DFT results

TiO2 (space group Fd-3m) | r²SCAN | average volume per atom 24.2 Å³/atom; vs experiment: TiO2 (P42/mnm): volume = 10.39 Å³/atom (300 K, diffraction)
MnPt3 (space group I4/mmm) | r²SCAN | average volume per atom 15.0 Å³/atom; vs experiment: MnPt3 (Pm-3m): volume = 14.83 Å³/atom (diffraction)
Sr3Zn4Ga4 (space group Immm, orthorhombic) | r²SCAN | average volume per atom 22.8 Å³/atom
Zr12Al8N3 (space group R32, rhombohedral) | r²SCAN | average volume per atom 17.6 Å³/atom
RbBiTe2 (space group R-3m, rhombohedral) | r²SCAN | average volume per atom 39.2 Å³/atom
Cu2NiF9 (space group P321, trigonal) | r²SCAN | average volume per atom 11.5 Å³/atom
chalcopyrite LiInSe2 (space group I-42d) | r2SCAN+rVV10 | average volume per atom 25.8 Å³/atom
HfTiCu (space group P4/nmm, tetragonal) | r²SCAN | average volume per atom 16.8 Å³/atom